ordered LiGa0.5Al0.5O2 [#10] was studied in HSE06 hybrid DFT, where its computed band-gap energy equals 6.84 eV.
Within HSE06 hybrid DFT, Sr3BC2H [P4/mmm] is found to have a computed band-gap energy of 0.00 eV.
AsCu2GeSr [#107] was studied in r2SCAN meta-GGA, where its computed band-gap energy equals 0.00 eV.
cubic F6GeRb2 was studied in r²SCAN+rVV10, where its computed band-gap energy equals 7.35 eV.
Within HSE06 hybrid DFT, NaBeSb [P63/mmc] is found to have a computed band-gap energy of 1.49 eV.
CsCuS2 [#63] was studied in r2SCAN meta-GGA, where its computed band-gap energy equals 0.87 eV.
Within HSE06 hybrid DFT, O3PbZr [#148] is found to have a computed band-gap energy of 3.90 eV.
ordered Cs0.5Na0.5BeCl3 [#1] was studied in HSE06 hybrid DFT, where its computed band-gap energy equals 6.93 eV.
H2PdRb2 [#43] was studied in r2SCAN meta-GGA, where its computed band-gap energy equals 1.94 eV.
Within HSE06 hybrid DFT, Cl2HgRb [#65] is found to have a computed band-gap energy of 2.95 eV.
Mo2O8PbTl2 [#166] was studied in r²SCAN+rVV10, where its computed band-gap energy equals 3.46 eV.
Within HSE06 hybrid DFT, AgKPo [#129] is found to have a computed band-gap energy of 0.79 eV.
Within DD-r²SCANH with spin-orbit coupling, Al3F13In2K2 [#12] is found to have a computed band-gap energy of 3.28 eV.
F2HLi [#119] was studied in HSE06 hybrid DFT, where its computed band-gap energy equals 9.78 eV.
CaF6Ti [#225] was studied in r2SCAN meta-GGA, where its computed band-gap energy equals 5.39 eV.
Within r2SCAN meta-GGA, Cu2GaSr2 [#71] is found to have a computed band-gap energy of 0.00 eV.
Al2CdSe4 [#227] was studied in r2SCAN meta-GGA, where its computed band-gap energy equals 2.04 eV. Measurements on Al2CdSe4 (I-4) find a band gap of 3.08 eV (13 K, optical energy gap).
Ag3GeTe4 [#121] was studied in r2SCAN meta-GGA, where its computed band-gap energy equals 0.00 eV.
H2NaNi [#123] was studied in r2SCAN meta-GGA, where its computed band-gap energy equals 0.00 eV.
AsNaSe2 [#6] was studied in HSE06 hybrid DFT, where its computed band-gap energy equals 0.62 eV. When AsNaSe2 (Pc) is measured, the band gap is 1.75 eV (powder, optical absorption edge).
Within r2SCAN meta-GGA, Te3Tl2 [#62] is found to have a computed band-gap energy of 0.34 eV. In the lab, Te3Tl2 (C2/c) shows a band gap of 0.7 eV.
AgNa5Te3 [#119] was studied in HSE06 hybrid DFT, where its computed band-gap energy equals 2.30 eV.
LiMg2N4Tc [#33] was studied in HSE06 hybrid DFT, where its computed band-gap energy equals 3.15 eV.
Within DD-r²SCANH with spin-orbit coupling, TlOH [P213] is found to have a computed band-gap energy of 3.64 eV.